Calculated properties

Q: What does r²SCAN+U+rVV10 give for Sn2VO6 (space group Pbcn)?
A: The volume is 11 Å³/atom.

Q: What does r²SCAN give for MgFeRuSi (space group F-43m)?
A: The volume is 13 Å³/atom.

Task: estimate the r²SCAN result for hexagonal V₅Si₃ (NSP calculation).
Answer: volume 13 Å³/atom
As measured, V5Si3 (I4/mcm) has a volume of 13.21 Å³/atom (diffraction).

Q: What does optB86b-vdW give for Ba2 Bi1 Sb1 Sr2 Te1 (space group P2₁2₁2₁)?
A: The volume is 38 Å³/atom.

Q: What does r²SCAN+rVV10 give for MoTe (space group C2/m)?
A: The volume is 26 Å³/atom.

Task: estimate the r²SCAN result for Cd1 Pb1 Pt4 Th4 (space group P4/m).
Answer: volume 24 Å³/atom

Task: estimate the r²SCAN+rVV10 result for Ni1 S5 Si2 (space group Cmcm) (NSP calculation).
Answer: volume 24 Å³/atom

Task: estimate the r²SCAN result for Ga3 Mn2 Rh6 Sn1 Zr2 (space group R3m).
Answer: volume 15 Å³/atom

Task: estimate the r²SCAN result for Mn3 Sb2 (space group P4̄m2).
Answer: volume 26 Å³/atom

Q: What does r²SCAN give for Al1 Pt2 (space group Pnma) (NSP calculation)?
A: The volume is 15 Å³/atom.

Task: estimate the r²SCAN+rVV10 result for C1 O6 Si2 (space group I4₁/a).
Answer: volume 13 Å³/atom

Q: What does r²SCAN give for In1 Mo2 N5 Th1 (space group P1̄)?
A: The volume is 13 Å³/atom.

Q: What does r²SCAN give for Na1 O6 Re1 Si1 (space group P2₁/c)?
A: The volume is 15 Å³/atom.

Task: estimate the r²SCAN result for Al5 P1 Sr3 (space group Imm2).
Answer: volume 25 Å³/atom

Q: What does r²SCAN give for Zr2CuSi (space group P4/mbm)?
A: The volume is 18 Å³/atom.

Task: estimate the r²SCAN+rVV10 result for Mo3 Te5 (space group P1̄).
Answer: volume 26 Å³/atom